Computed values

* ordered PbS0.5Se0.5 (I4_1/amd, #141), at a pressure of 1 GPa: HSE06 computed band-gap energy 0.73 eV; vs lab value: PbS0.5Se0.5 (alloy, Fm-3m) at ambient pressure: band gap 0.33 eV (300 K)
* chalcopyrite CuInS2, (001) biaxial strain, ε = +1%: HSE06 computed band-gap energy 1.25 eV; vs lab value: unstrained CuInS2 (chalcopyrite, I-42d): band gap 1.55 eV (direct)
* F (P6_3/m, #176), at a pressure of 4 GPa: CAM-B3LYP computed band-gap energy 10.09 eV
* Ba4SeS2Te (Pmmm), +1% uniaxial strain along [001]: GGA-PBEsol computed band-gap energy 1.66 eV
* ordered AlP0.25As0.75 (P-4m2, #115), (001) biaxial strain, ε = +3%: HSE06 computed band-gap energy 1.83 eV
* 1T-MnSe2 (P-3m1, #164), (0001) biaxial strain, ε_∥ = +2.25%, ε_⊥ = 0: HSE06 computed band-gap energy 0.00 eV
* Ag2GaScS4 (silver gallium scandium sulfide) (I-4, #82): GGA-PBEsol computed band-gap energy 1.73 eV
* CaBiAsO6 (P312, #149), (11-20) biaxial strain, ε_∥ = +1%, ε_⊥ = 0: RS-DDH computed band-gap energy 3.89 eV
* InAl6N7 (R3m), +1% uniaxial strain along [0001], other dimensions held: HSE12s computed band-gap energy 2.53 eV
* FrAtBrCl (R3m, #160): TASK computed band-gap energy 2.77 eV
* SrMgTaPt2 intermetallic (I-4m2, #119): HSE06 computed band-gap energy 0.00 eV
* Cd3Zn4Se7 (cadmium zinc selenide) (R3m, #160), (0001) biaxial strain, ε = +1%: HSE06 computed band-gap energy 1.72 eV
* PbMgSSe (P-4m2, #115), using the CdMgSSe cell parameters: GW (G0W0@r2SCAN) computed band-gap energy 0.91 eV
* In2GaAl2P5 (indium gallium aluminum phosphide) (I-4m2, #119): BLYP computed band-gap energy 1.04 eV
* In2Si2S3O3 (P1): HSE06 computed band-gap energy 2.67 eV
* LaCuP (lanthanum copper phosphide) (P6_3/mmc, #194): sX-LDA computed band-gap energy 0.00 eV
* BaBeGeO4 (Cm, #8): LDA computed band-gap energy 4.06 eV
* ordered In0.75Al0.25As (P3m1, #156): DD-RSH-CAM computed band-gap energy 0.86 eV
* Pb3SnTe4 (lead tin telluride) (Cmmm, #65): HSE06 computed band-gap energy 0.62 eV
* Be3PbS3Se (P3m1, #156): BLYP+U computed band-gap energy 0.26 eV
* Cs2AgTlF6 (Fm-3m): r2SCANh computed band-gap energy 2.22 eV
* RbCdSb (P63/mmc), on the lattice of CsCdSb: GGA-PBEsol computed band-gap energy 0.00 eV
* MgPd2Cu intermetallic (P4/mmm, #123): HSE12s computed band-gap energy 0.00 eV
* TiAl3 intermetallic (Pm-3m, #221), using the TiRu3 cell parameters: HSE06 computed band-gap energy 0.00 eV; vs lab value: unstrained TiAl3 (phase not stated): band gap 0 eV (metallic, no gap)